Calculated properties

With SevenNet-l3i5 (machine-learned potential), we obtain for dicobalt boride in I4/mcm, No. 140 a cell volume per atom of 8.7 Å3/atom. In experiments on it, the volume is 8.85 Å³/atom (diffraction). Calculations on the (100) surface of orthorhombic NiGe in Pnma (7.9 Å film) with r²SCAN (remark: doubtful: it includes the strain energy of another functional's geometry) yield a surface formation energy of 1.90 J/m2. With GGA-PBE, we obtain for a (110)-oriented film of gallium monoarsenide (t ≈ 10 Å, outermost As atoms replaced with Sb) an average distance from each atom to its closest neighbor of 2.496 Å, a thickness t measured between outermost atomic centres of 9.093 Å and a nearest-neighbour distance from a substitution site to the rest of the slab of 2.602 Å. Calculations on a 2D sheet of boric oxide in R-3c, No. 167 (2 monolayers) with DFT-LDA yield a directionally averaged hole effective mass (harmonic mean) of 1.253 m_0. Calculations on neutral antisite Ce on the La sublattice in LaCeH4 in R-3m, No. 166 (calculated in a cell of 24 atoms) with GGA-PBEsol yield an average outward displacement of the defect's nearest neighbors of -0.053 Å and a greatest distance moved by any host atom of 0.055 Å. Calculations on Hg3CdTe4 in P-43m, No. 215 with GGA-PBEsol yield a cell volume per atom of 34.4 Å3/atom. Calculations on a (010)-oriented film of RbCs (film thickness ~13 Å, plane indexed on the ordered lattice) with r²SCAN yield a D(E) averaged from about 0.2 eV below to about 0.2 eV above EF of 0.993 states/eV per atom. With HSE, we obtain for the (110) surface of half-Heusler PtTiGe in F-43m, No. 216 (film thickness 4.2 Å) (remark: doubtful: the step to a band edge, which was taken from another method's bands, may not hold here) an electron affinity (EA) of 3.77 eV. Calculations on the (110) surface of tetragonal SiS2 in I-42d (8.0 Å film) with PBEsol+D3(BJ) yield an electron affinity (EA) of 4.43 eV. Calculations on Zr8SiCN6 in C2/m, No. 12 with revTPSS yield a D(E) averaged from about 0.4 eV below to about 0.4 eV above EF of 0.325 states/eV per atom. With RPBE, we obtain for the (10-10) surface of Sn2CuCo in P-3m1, No. 164 (film thickness 3.4 Å) (remark: doubtful) a D(E) averaged from about 0.2 eV below to about 0.2 eV above EF of 1.141 states/eV per atom. With GGA-PBEsol, we obtain for the (100) surface of Ag2GeS3 in Cmc21, No. 36 (film thickness 17.5 Å) a calculated minimum direct band gap of 0.908 eV. When bulk Ag2GeS3 (Cmc21) is measured, the smallest direct gap is 2.13 eV (powder, UV-vis diffuse reflectance). Calculations on the (100) surface of V2Nb5 in C2/m, No. 12 (film thickness 9.3 Å) with PET-OMat-S (machine-learned potential) yield a surface formation energy of 2.06 J/m2. Calculations on a 2D sheet of ZnMnBr4 in P2/m, No. 10 (1-layer) with DFT-LDA yield a VBM depth below vacuum of 6.03 eV. Calculations on HgCd3Sb4S8Cl4 in Pm, No. 6 with GGA-PBE yield an E_f of -0.52 eV per atom. Calculations on the (110) surface of chalcopyrite silver indium ditelluride (film thickness 9.1 Å) with r²SCAN yield an average distance from each atom to its closest neighbor of 2.750 Å, a z_max − z_min of the slab's atomic positions of 7.818 Å and a shortest interatomic distance of 2.699 Å.